DFT results

ZrNb₂MoN₄ (P3m1) / PET-OMat-S (machine-learned potential) / elastic tensor component C44 176.2 GPa / νH 0.271 / vL (polycrystal) 7.768 km/s / transverse acoustic velocity vT in polycrystalline form 4.351 km/s / Debye temperature from elastic constants 644.9 K
ScInN₂ (P4/mmm) / PET-OMat-S+D3(BJ) (machine-learned potential) / elastic tensor component C44 121.2 GPa / νH 0.236 / vL (polycrystal) 7.274 km/s / transverse acoustic velocity vT in polycrystalline form 4.274 km/s / Debye temperature from elastic constants 615.7 K
CaSrZr2O6 (P4/mmm) / rigid-ion Morse (force field) / elastic tensor component C44 65.51 GPa / νH 0.272 / vL (polycrystal) 8.147 km/s / transverse acoustic velocity vT in polycrystalline form 4.558 km/s / Debye temperature from elastic constants 623.7 K
RuNi₃Si₂ (P3̄m1) / PET-OMat-S (machine-learned potential) / elastic tensor component C44 66.84 GPa
Ti₃Ge₂Si (P6₃/mmc) / PET-MAD-S 1.6 (machine-learned potential) / elastic tensor component C44 108.4 GPa
CdPbSe2 (R-3m) / MACE-MPA-0 (machine-learned potential) / elastic tensor component C44 21.80 GPa / νH 0.325 / vL (polycrystal) 3.183 km/s / transverse acoustic velocity vT in polycrystalline form 1.619 km/s / Debye temperature from elastic constants 180.9 K
HfWCN (P3m1) / PET-OMAD-S (machine-learned potential) / elastic tensor component C44 137.2 GPa / νH 0.249 / vL (polycrystal) 5.945 km/s / transverse acoustic velocity vT in polycrystalline form 3.437 km/s / Debye temperature from elastic constants 510.0 K
CdHfO2Se (P4/mmm) / PET-OMat-S (machine-learned potential) / elastic tensor component C44 20.38 GPa / νH 0.284 / vL (polycrystal) 4.764 km/s / transverse acoustic velocity vT in polycrystalline form 2.616 km/s / Debye temperature from elastic constants 329.3 K
CuCrAsI (R3m) / PET-OMat-S (machine-learned potential) / elastic tensor component C44 18.19 GPa / νH 0.345 / vL (polycrystal) 3.582 km/s / transverse acoustic velocity vT in polycrystalline form 1.744 km/s / Debye temperature from elastic constants 206.0 K
Fe₃Pt₂ (P4/mmm) / SevenNet-l3i5 (machine-learned potential) / elastic tensor component C44 37.31 GPa / νH 0.285 / vL (polycrystal) 3.031 km/s / transverse acoustic velocity vT in polycrystalline form 1.661 km/s / Debye temperature from elastic constants 231.5 K
In₅AlN₆ (P3m1) / PET-OMAD-S (machine-learned potential) / elastic tensor component C44 46.21 GPa / νH 0.333 / Vickers hardness predicted by an empirical model 8.006 GPa / vL (polycrystal) 5.718 km/s / transverse acoustic velocity vT in polycrystalline form 2.865 km/s / Debye temperature from elastic constants 390.8 K
WMoCo6 (P-6m2) / PET-OMat-S (machine-learned potential) / elastic tensor component C44 116.1 GPa
Al₄PAs₃ (R3m) / GFN1-xTB (tight binding) / elastic tensor component C44 25.77 GPa / νH 0.306 / Vickers hardness predicted by an empirical model 4.553 GPa / vL (polycrystal) 5.555 km/s / transverse acoustic velocity vT in polycrystalline form 2.935 km/s / Debye temperature from elastic constants 350.9 K
CaIrO2S (P4/mmm) / MACE-MPA-0 (machine-learned potential) / elastic tensor component C44 27.95 GPa / νH 0.332 / vL (polycrystal) 5.490 km/s / transverse acoustic velocity vT in polycrystalline form 2.757 km/s / Debye temperature from elastic constants 371.1 K
InGa₂AsSb₂ (I4̄m2), in the InGa₂PSb₂ lattice / DFT-PBEsol / elastic tensor component C44 34.46 GPa / νH 0.308 / vL (polycrystal) 4.125 km/s / transverse acoustic velocity vT in polycrystalline form 2.175 km/s / Debye temperature from elastic constants 240.2 K
SbB₅N₆ (P3m1) / MACE-MPA-0 (machine-learned potential) / elastic tensor component C44 41.91 GPa
Nb₂Al₃Co₃ (P4̄m2) / MACE-MPA-0 (machine-learned potential) / elastic tensor component C44 75.31 GPa / νH 0.364
Na₂TaSbO₆ (R3̄) / SevenNet-l3i5 (machine-learned potential) / elastic tensor component C44 59.57 GPa / νH 0.275 / vL (polycrystal) 6.270 km/s / transverse acoustic velocity vT in polycrystalline form 3.492 km/s / Debye temperature from elastic constants 505.0 K
Hg₄S₃Se (P3m1) / Stillinger-Weber (force field) / elastic tensor component C44 20.44 GPa
Pd (Fm3̄m) / DFT-PBEsol / elastic tensor component C44 77.35 GPa / νH 0.379 / vL (polycrystal) 4.754 km/s / transverse acoustic velocity vT in polycrystalline form 2.098 km/s / Debye temperature from elastic constants 288.8 K [measured: C44 = 71.7 GPa (at room temperature, on a single crystal), Poisson's ratio = 0.39 (296 K, annealed), longitudinal speed of sound = 4540 m/s (fcc, 293 K), transverse speed of sound = 1900 m/s (fcc), Debye temperature = 275 K (from elastic constants, elastic constants extrapolated to 0 K)]
Fe9NiPd2 (P4/mmm) / MACE-MPA-0 (machine-learned potential) / elastic tensor component C44 110.4 GPa / νH 0.350 / vL (polycrystal) 5.500 km/s / transverse acoustic velocity vT in polycrystalline form 2.645 km/s / Debye temperature from elastic constants 380.5 K
YSc₂N₃ (P4/mmm) / PET-MAD-S 1.6 (machine-learned potential) / elastic tensor component C44 145.3 GPa / νH 0.169 / vL (polycrystal) 8.574 km/s / transverse acoustic velocity vT in polycrystalline form 5.411 km/s / Debye temperature from elastic constants 763.2 K
Cs₄HfTiCl₁₂ (R3̄m) / PET-OMat-S (machine-learned potential) / elastic tensor component C44 3.48 GPa
Ba₃ZrHf₂O₉ (P4/mmm) / MACE-MPA-0 (machine-learned potential) / elastic tensor component C44 85.35 GPa / νH 0.252 / vL (polycrystal) 6.156 km/s / transverse acoustic velocity vT in polycrystalline form 3.546 km/s / Debye temperature from elastic constants 474.7 K